DFT results

We ran SevenNet-l3i5 (machine-learned potential) on KSn<sub>4</sub>P<sub>3</sub>O<sub>12</sub> in R3c (remark: doubtful: this method may have relaxed the cell to another structure than the given one) and found that its atomic volume is 18.5 A^3/atom. In the lab, it shows a volume of 16.74 Å³/atom (293 K, diffraction).